Calculated properties

Task: estimate the SevenNet-l3i5 (machine-learned potential) result for trigonal ZnPbSeTe in P3m1.
Answer: ΔEf -0.4 eV/atom

Q: What does HSE06+D3 give for monoclinic C2H8NO2P in P21/c?
A: The computed smallest direct gap is 7.180 eV.

Q: What does GW (G0W0 from r2SCAN) give for monoclinic ZrO2 in P21/c (+4.5% shear strain between [010] and [100])?
A: The computed smallest direct gap is 5.359 eV.
As measured, unstrained ZrO2 (monoclinic, P21/c) has a smallest direct gap of 5.3 eV (electron energy loss spectroscopy).

Task: estimate the HSE06 hybrid DFT result for monoclinic MgHgZn2Se2S2 in Cm.
Answer: V/N 24 A^3/atom

Task: estimate the r2SCAN meta-GGA result for AgGaS2 in R-3m (+0.75% shear strain between [11-20] and [1-100]).
Answer: E(ε) − E(0) 0.124 meV atom⁻¹ and shearing stress (τ) 0.259 GPa

Task: estimate the r2SCANh result for monoclinic calcium orthovanadate in C2.
Answer: computed VBM–CBM gap 4.8 eV
When Ca3V2O8 (R3c) is measured, the optical gap is 3.5 eV (fundamental absorption boundary, optical absorption).

Q: What does rev-vdW-DF2 give for rhombohedral SbN9 in R-3?
A: The V/N is 14 A^3/atom.

Task: estimate the r2SCAN meta-GGA result for orthorhombic SrMgSi in Pnma (uniaxial strain ε = -2% along [100]).
Answer: E(ε) − E(0) 3.275 meV atom⁻¹ and applied uniaxial stress (σ > 0 for tension) -2.042 GPa

Q: What does HSE06 hybrid DFT give for monoclinic Ti2CoSb in P21/m (using the Zr2CoSb cell parameters)?
A: The computed VBM–CBM gap is 0.0 eV.

Task: estimate the vdW-DF-cx result for tetragonal Lu4CGa2 in I4/mmm.
Answer: ΔEf -0.5 eV/atom

Q: What does BEEF-vdW give for rhombohedral ordered Sn0.5Ge0.25Si0.25 in R3m?
A: The electronic DOS in a window of about ±0.2 eV centered on the Fermi energy is 0.100 states/eV per atom.

Q: What does PET-MAD-S 1.6 (machine-learned potential) give for Pb3Cd2S3Te2 in R3m (+3% uniaxial strain along [1-100])?
A: The V/N is 28 A^3/atom.

Task: estimate the DFT (PBEsol) result for TiNi4Au in F-43m (at 10 GPa).
Answer: electronic DOS in a window of about ±0.2 eV centered on the Fermi energy 0.611 states/eV per atom

Task: estimate the GW (G0W0 from r2SCAN) result for hexagonal HfSSe in P63mc (ε = +1.5% along [1-100], all other strain components zero).
Answer: computed VBM–CBM gap 1.8 eV

Task: estimate the HLE17 result for YH3 in Pmmn.
Answer: hole effective mass (harmonic mean over directions) 0.632 mₑ

Q: What does EAM (force field) give for tetragonal Au5Al in P4/mmm (+0.8% isotropic strain within the (001) plane)?
A: The E(ε) − E(0) is 0.409 meV atom⁻¹ and the average of the two in-plane principal stresses (tension taken as positive) is 0.499 GPa.

Q: What does DFT (PBEsol) give for orthorhombic MgSiB4 in Cmmm?
A: The ΔEf is 0.1 eV/atom.

Task: estimate the r2SCAN meta-GGA result for V5Ge3 in P63/mcm (+2% uniaxial strain along [1-100]) (remark: doubtful).
Answer: cell parameter a 7.358 Å, length of lattice vector c 4.939 Å, density 6.876 g/cc, mean nearest-neighbor separation 2.481 Å, distance from germanium to the closest atom in its first coordination shell 2.477 Å and maximum distance from Ge to its first-shell neighbors 2.972 Å
Experimentally, unstrained V5Ge3 (D8_8 type, P63/mcm) has a = 7.273, c = 4.958 Å (hot-pressed specimen with 40 at-% Ge, X-ray diffraction).

Task: estimate the rev-vdW-DF2 result for monoclinic TaW2S6 in Cm (uniaxial strain ε = +1.6% along [010]).
Answer: V/N 18 A^3/atom

Task: estimate the r2SCAN meta-GGA result for rhombohedral CaLaIr3Rh in R-3m (using the SrCaIr3Rh cell parameters).
Answer: electronic DOS in a window of about ±0.4 eV centered on the Fermi energy 0.740 states/eV per atom

Q: What does rVV10 give for trigonal NbPtS3Se in P3m1?
A: The ΔEf is -0.7 eV/atom.

Q: What does HSE06 hybrid DFT give for Pd2Au3AgIn3 in P-62m (at 5 GPa)?
A: The electronic DOS in a window of about ±0.2 eV centered on the Fermi energy is 0.254 states/eV per atom.

Task: estimate the MACE-MPA-0 (machine-learned potential) result for orthorhombic SnPbTi2O6 in Amm2.
Answer: V/N 13 A^3/atom

Task: estimate the PBEsol+DMFT result for tetragonal CoPd4Ni2Cu in P4mm (+2% isotropic strain within the (001) plane).
Answer: largest local d moment surviving at long times in the paramagnet 1.877 μB and max. instantaneous d moment 1.995 μB

Q: What does MACE-MPA-0 (machine-learned potential) give for tetragonal Zr2MoAu in P4/mmm?
A: The isotropic shear modulus μ (Hill approximation) is 46.84 GPa, the Young's modulus (Voigt–Reuss–Hill average) is 125.2 GPa, the single-crystal elastic constant C11 is 216.7 GPa, the single-crystal elastic constant C12 is 97.86 GPa, the single-crystal elastic constant C13 is 95.30 GPa and the single-crystal elastic constant C33 is 156.2 GPa.

Task: estimate the DFT (PBEsol) result for IrCo4Al5 in P4/mmm.
Answer: V/N 12 A^3/atom

Q: What does r2SCAN+D4 give for tetragonal Yb4As2O in I4/mmm?
A: The E_onset (α = 10 μm⁻¹) is 2.393 eV, the R at 589 nm is 27.26 %, the refractive index n (λ = 589 nm) is 3.155, the 589 nm extinction coefficient is 0.293, the refractive index n (λ = 193 nm) is 1.670 and the 193 nm extinction coefficient is 1.627.

Q: What does mBEEF give for tetragonal Ba4Bi2S in I4/mmm?
A: The V/N is 45 A^3/atom.

Task: estimate the optPBE-vdW result for M'-lutetium tantalate in P2/c (remark: doubtful: it includes the strain energy of another functional's geometry).
Answer: ΔEf -3.5 eV/atom

Task: estimate the HSE06 hybrid DFT result for tetragonal UAsSb in P4/nmm.
Answer: computed VBM–CBM gap 0.0 eV

Q: What does HSE06 hybrid DFT give for tetragonal Sn2HgSeTe2 in I4/mmm (using the Pb2HgSeTe2 cell parameters)?
A: The computed VBM–CBM gap is 0.0 eV.

Task: estimate the HSE06 hybrid DFT result for rhombohedral CdPbO3 in R-3 (using the CdSnO3 cell parameters).
Answer: computed smallest direct gap 1.529 eV